Computed values

With HSE06 hybrid DFT, we obtain for Bi2TiO5 in Cmc21 a calculated energy band gap of 3.88 eV.
Calculations on Na<sub>2</sub>BaZrS<sub>4</sub> in I-42d, no. 122 with r2SCAN meta-GGA yield a ρ of 3.21 g/cm^3, an energy relative to competing phases of 66 meV per atom and a cohesive energy of the solid of 4.54 eV/atom.
Calculations on ordered Ge<sub>0.5</sub>Si<sub>0.5</sub> in P-6m2, no. 187 with r2SCAN meta-GGA yield a minimum directional electron effective mass of 0.34 m_e, an effective electron mass m<sub>n</sub>* in the direction of largest mass of 0.49 m_e, an electron DOS mass of 2.00 m_e, a splitting between the lowest and next conduction bands at the conduction band minimum of 0.64 eV, a minimum interband spacing to the next-higher band over near-edge electron states of 0.46 eV and a m<sub>h</sub>* along the lightest direction of 0.31 m_e.
Calculations on 2H-cadmium diiodide in P-3m1, no. 164 with HSE06 hybrid DFT yield a calculated energy band gap of 3.31 eV. In the lab, CdI2 (P-3m1) shows a band gap of 3.48 eV (an indirect gap, at 77 K, by optical absorption, on a single crystal).
With HSE06 hybrid DFT, we obtain for CaAg<sub>2</sub>CdCl<sub>6</sub> in R-3, no. 148 a calculated smallest direct band-gap energy E<sub>g</sub>,dir of 4.14 eV.
Calculations on dilithium metasilicate (Li<sub>2</sub>SiO<sub>3</sub>) in Cmc2<sub>1</sub>, no. 36 with GW (G0W0 from r²SCAN) yield a calculated energy band gap of 8.99 eV.
Calculations on Li<sub>2</sub>Sr<sub>2</sub>As<sub>2</sub>Te in R-3m, no. 166 (gap: HSE06, wavelength: 589, thickness: 500) with an independent-particle absorption spectrum (PBE, shifted to HSE06's gap) yield a calculated optical absorption edge minus bandgap of 0.03 eV and a spread of the absorption onset energy E<sub>onset</sub> between polarisations of 0.33 eV.
With r2SCAN meta-GGA, we obtain for Zr3As in I-4 an rms Fermi velocity of 1.82 10⁵ m/s.
Calculations on CaIn in Pm-3m, no. 221 with r²SCAN, for the best-conducting or the mean polarisation yield a lowest plasmon energy ħω_p (highest-conductivity or averaged polarization) of 10.61 eV.
Calculations on Zn2NbOCl6 in C2/m with r²SCAN+rVV10 yield a magnetic moment of 0.00 Bohr magnetons per atom.
Calculations on Li<sub>2</sub>Si<sub>6</sub>O<sub>13</sub> in C2, no. 5 with r2SCAN meta-GGA yield an electronic contribution to the dielectric constant of 2.23.
With r²SCAN+rVV10, we obtain for SrCaAg2P2 in P-3m1 an electron effective mass of 0.61 m_e.